{"compound": "TaMoC2", "space_group": "P4/mmm", "method": "PW91", "formation energy [eV per atom]": -0.28}
{"compound": "NbAlLu4O10", "space_group": "Cc", "system": "under biaxial strain of +4.5% in the (001) plane, other dimensions fixed", "method": "DFT-PBE", "remark": "doubtful", "strain energy Es [meV/atom]": 26.30}
{"compound": "FeMnPBr", "system": "2D sheet", "method": "LDA (VWN)", "electronic DOS in a window of about ±0.2 eV centered on the Fermi energy [states/eV per atom]": 0.688, "near-EF spin polarization [%]": 47.68, "highest spin moment of any atom [μ_B]": 2.290}
{"compound": "TiHfLaKO6", "space_group": "F-43m", "method": "SevenNet-l3i5 (machine-learned potential)", "formation energy [eV per atom]": -3.10}
{"compound": "CuIn2O4", "space_group": "I4/mmm", "method": "MACE-MPA-0 (machine-learned potential)", "volume per atom [Å³ per atom]": 11.9, "experiment": "volume = 13.51 Å³/atom (diffraction)"}
{"compound": "CdZn3SSe3", "space_group": "R3m", "system": "+1% uniaxial strain along [1-100]", "method": "SevenNet-l3i5 (machine-learned potential)", "strain energy Es [meV/atom]": 0.397, "stress along the uniaxial loading direction (positive for tension) [GPa]": 0.536}
{"compound": "ordered Ga0.6Al0.4Sb", "space_group": "R3m", "method": "DFT-r2SCAN", "calculated min. direct gap [eV]": 0.712, "experiment": "Ga0.6Al0.4Sb (alloy, F-43m): band gap = 1.16 eV (300 K, cast ingot, p-type 8.6e17 to 2.8e18 cm-3, optical)"}
{"compound": "Ga4Al2SbPAs4", "space_group": "C2", "system": "-2% biaxial strain in the (001) plane", "method": "GFN1-xTB (tight binding)", "volume per atom [Å³ per atom]": 23.3}
{"compound": "ordered Al1.5Ga0.5O3", "space_group": "R-3", "system": "biaxial ε∥ = +1%, (0001) plane", "method": "DFT-PBEsol", "volume per atom [Å³ per atom]": 9.0}
{"compound": "NbFeBa2O6", "space_group": "P4/mmm", "method": "DFT-PBEsol", "remark": "not the ground state", "min. optical phonon freq. at Γ (imag. as negative) [cm-1]": 97.27}
{"compound": "HfBa2O4", "space_group": "I4/mmm", "method": "PW91", "volume per atom [Å³ per atom]": 17.0}
{"compound": "Ca3Ga8", "space_group": "Immm", "method": "DFT-PBEsol", "volume per atom [Å³ per atom]": 20.8}